Simulation summary

Crystal	Space group	Case	Functional	Remark	Result	experiment
Al4Ga3P6As	#160	-	HSEsol	-	computed maximum gap around the Fermi energy 1.713 eV; computed energy gap between occupied and unoccupied states 1.713 eV	-
In5CsS8	#12	-	r2SCAN	-	computed maximum gap around the Fermi energy 1.906 eV; computed energy gap between occupied and unoccupied states 1.906 eV	-
geikielite (magnesium titanium trioxide)	#148	substitutional chromium impurity at the magnesium site (Cr(Mg)), 1-in-14 replacement	HSE06	-	computed maximum gap around the Fermi energy 2.466 eV; total spin moment per cell 4 Bohr magnetons; highest spin magnetic moment among all atomic sites 3.318 Bohr magnetons	undoped MgTiO3 (R-3): band gap = 3.7 eV (298 K)
TiZrHf2Se8	#10	-	PBE0	-	computed maximum gap around the Fermi energy 1.483 eV; computed energy gap between occupied and unoccupied states 1.483 eV	-
beta-mercury tetraborate	-	-	PBEsol	-	computed maximum gap around the Fermi energy 3.958 eV; computed energy gap between occupied and unoccupied states 1.970 eV	-
PbTiO3	P21/m	Bi substituting for Pb, 1 in 6	r2SCAN	-	computed maximum gap around the Fermi energy 2.316 eV; computed energy gap between occupied and unoccupied states 0.595 eV	-
In2Ga3P4Sb	Cm	Si substituting for P (site 4 of 4), 1 in 12	HSE06	-	computed maximum gap around the Fermi energy 0.612 eV; computed energy gap between occupied and unoccupied states 0.000 eV	-
Mg2STe	#160	neutral magnesium vacancy (V(Mg)) (next to 1 S and 3 Te), supercell of 64 atoms	r2SCAN50	doubtful	computed maximum gap around the Fermi energy 2.974 eV	-
Al6In2As3Sb5	#160	-	HSE06	-	computed maximum gap around the Fermi energy 0.480 eV; computed energy gap between occupied and unoccupied states 0.480 eV	-
ScLuLa2O6	#187	-	DD-r2SCANH	-	computed maximum gap around the Fermi energy 5.921 eV; computed energy gap between occupied and unoccupied states 5.921 eV	-
Al7P4As3	#1	neutral phosphorus interstitial (P(i)), supercell of 28 atoms	revM06	doubtful: a hybrid seldom loses a moment, so this one has probably kept a false state from its start	computed maximum gap around the Fermi energy 1.370 eV; computed energy gap between occupied and unoccupied states 0.000 eV; total spin moment per cell 0.000 Bohr magnetons; highest spin magnetic moment among all atomic sites 0.000 Bohr magnetons	-
wurtz-stannite CdAg2SiS4	-	substitutional vanadium impurity at the cadmium site, 1-in-4 replacement	r2SCAN	-	computed maximum gap around the Fermi energy 0.795 eV; computed energy gap between occupied and unoccupied states 0.795 eV	undoped CdAg2SiS4 (Pmn21): band gap = 2.56 eV (powder, diffuse reflectance)